Simulation summary

Within r2SCAN, trigonal GaGeIO6 (P312) is found to have a formation energy from the elements of -0.91 eV per atom. LiBiW2O8 (I-4) was studied in DD-r2SCANH+SOC, where its theoretical smallest direct gap equals 4.738 eV. monoclinic ordered Hf0.2Ti0.8S2 (C2/m) was studied in rVV10, where its lowest zone-centre optic mode frequency (negative when imaginary) equals -98.63 cm^-1. monoclinic MgTa2O6 (C2/m) was studied in SevenNet-0 (machine-learned potential), where its G_H equals 45.36 GPa, its polycrystalline Young's modulus (Hill) equals 119.4 GPa, its ν_H equals 0.316, its longitudinal acoustic velocity (polycrystalline average) equals 4.917 km s⁻¹, its polycrystalline shear wave velocity equals 2.550 km s⁻¹ and its Debye temperature from elastic constants equals 363.7 K. Cs2ScGaTe4 (C2) was studied in r2SCAN, where its D_calc equals 4.243 g/cm3, its average nearest-neighbor distance ⟨d_NN⟩ equals 2.997 Å, its cell parameter a equals 8.477 Å, its unit cell dimension b equals 13.58 Å, its length of lattice vector c equals 6.576 Å and its β angle of the conventional unit cell equals 112.9 degrees. cubic Ru3Rh (Pm-3m) was studied in r2SCAN, where its density of states within about 0.4 eV of the Fermi energy equals 1.010 states/eV per atom, its G_H equals 207.5 GPa, its polycrystalline Young's modulus (Hill) equals 513.1 GPa, its maximum phonon frequency at Γ (simulation cell) equals 179.4 cm^-1, its enthalpy of mixing ΔH_mix with respect to pure Fm-3m rhodium and Fm-3m ruthenium equals -10.75 meV per atom and its ν_H equals 0.236. triclinic InPS3Se (P1) (+3% uniaxial strain along [001], other dimensions held) was studied in r2SCAN, where its strain energy equals 3.058 meV per atom and its uniaxial stress σ (positive in tension) equals 1.202 GPa. tetragonal ordered CdS0.6Se0.4 (I-4m2) (+2% uniaxial strain along [001]) was studied in HSE06 (remark: without LO-TO splitting), where its maximum zone-center phonon frequency (no LO-TO splitting) equals 285 cm^-1. InGaN2 (R-3m) (on the lattice of ScGaN2) was studied in PET-OMat-S (machine-learned potential) (remark: without LO-TO splitting), where its maximum zone-center phonon frequency (no LO-TO splitting) equals 599 cm^-1. Within HSE06, orthorhombic ZrB (Cmcm) is found to have a density of states within about 0.4 eV of the Fermi energy of 0.482 states/eV per atom and a maximum phonon frequency at Γ (simulation cell) of 607.3 cm^-1. Within PBEsol+DMFT, half-Heusler ZrCoBi (-2% uniaxial strain along [110]) is found to have a largest lasting magnetic moment of any d shell in the paramagnetic regime of 0.000 μB and a largest instantaneous d-shell magnetic moment of 1.353 μB. orthorhombic HfIrPtAu (Pmmm) was studied in HSE06, where its density of states within about 0.2 eV of the Fermi energy equals 0.080 states/eV per atom, its G_H equals 111.3 GPa, its polycrystalline Young's modulus (Hill) equals 289.0 GPa, its ν_H equals 0.298, its longitudinal acoustic velocity (polycrystalline average) equals 4.458 km s⁻¹ and its polycrystalline shear wave velocity equals 2.389 km s⁻¹. tetragonal LaYSbC2 (I4mm) was studied in r2SCAN (remark: doubtful), where its density of states within about 0.2 eV of the Fermi energy equals 0.348 states/eV per atom. Within HSE06, Zr6GaSb (Pm-3) (on the lattice of Ta6GaSb) is found to have a theoretical band gap of 0.00 eV. Within HSE06, monoclinic SnGe2Se6 (C2/m) (on the lattice of SnPt2Se6) is found to have a theoretical band gap of 0.00 eV. rhombohedral Zr2AlN (R-3m) was studied in HSE06, where its density of states within about 0.2 eV of the Fermi energy equals 0.281 states/eV per atom and its Fermi velocity averaged over the Fermi surface equals 5.497 10⁵ m/s. Within r2SCAN, tetragonal LaN2 (I4/mmm) is found to have a cell parameter a of 3.730 Å, a length of lattice vector c of 6.237 Å, a D_calc of 6.390 g/cm3 and an average nearest-neighbor distance ⟨d_NN⟩ of 1.694 Å. orthorhombic Ba2TiZrO6 (Amm2) was studied in PBEsol, where its lowest zone-centre optic mode frequency (negative when imaginary) equals 87.26 cm^-1. Within HSE06, tetragonal ZrAl2Ge (I4/mmm) is found to have a density of states within about 0.2 eV of the Fermi energy of 0.327 states/eV per atom and a Fermi velocity averaged over the Fermi surface of 5.960 10⁵ m/s. Within HSE06, monoclinic Li2LaBiTe4 (P2/m) is found to have a lowest zone-centre optic mode frequency (negative when imaginary) of -31.09 cm^-1. tetragonal FeCoNi2 (P4/mmm) was studied in PBEsol+SOC, where its net magnetization equals 1.38 μB/atom. rhombohedral InGa6Sb7 (R3m) was studied in PET-OMAD-S (machine-learned potential), where its formation energy from the elements equals -0.11 eV per atom. As measured, CuGaO2 (R-3m) has a volume of 11.32 Å³/atom (diffraction). Within r2SCAN-L, delafossite CuGaO2 (R-3m) is found to have a mean atomic volume of 11.1 Å3/atom. Within HSE06, rhombohedral Nb2Ni3Co (R-3m) (at 7.5 GPa) is found to have a density of states within about 0.2 eV of the Fermi energy of 1.007 states/eV per atom. W2MoS6 (Cm) (-1.2% biaxial strain in the (001) plane) was studied in r2SCAN+D3(BJ), where its largest S–ligand distance in the first coordination shell equals 2.412 Å and its perpendicular strain ε_⊥ along the (001) normal equals 0.330 %. Within GFN1-xTB (tight binding), tetragonal InAl2PAs2 (I-4m2) (-3% uniaxial strain along [110]) is found to have a mean atomic volume of 23.1 Å3/atom. AlInGa2S4Se2 (P1) was studied in HSE06, where its avg. distance from Al to its 4 NNs equals 2.301 Å. rhombohedral BeCd5Te6 (R3) was studied in MACE-MPA-0+D3(BJ) (machine-learned potential), where its lowest zone-centre optic mode frequency (negative when imaginary) equals 28.71 cm^-1. CaMgVI6 (P312) (-1% biaxial strain in the (0001) plane) was studied in r2SCAN+D3(BJ), where its lowest zone-centre optic mode frequency (negative when imaginary) equals 47.94 cm^-1. tetragonal ordered Mg0.75Zn0.25Te (I-42m) was studied in AK13, where its mean high-frequency relative permittivity equals 4.819, its directionally averaged long-wavelength refractive index equals 2.195 and its birefringence Δn (n_e − n_o) equals 0.001. Within DD-PBE0, LiFeF6 (R-3) is found to have a net magnetization of 0.38 μB/atom. orthorhombic Sr2TaNO3 (Cmcm) (-2.4% biaxial strain in the (010) plane) was studied in r2SCAN, where its mean atomic volume equals 14.3 Å3/atom.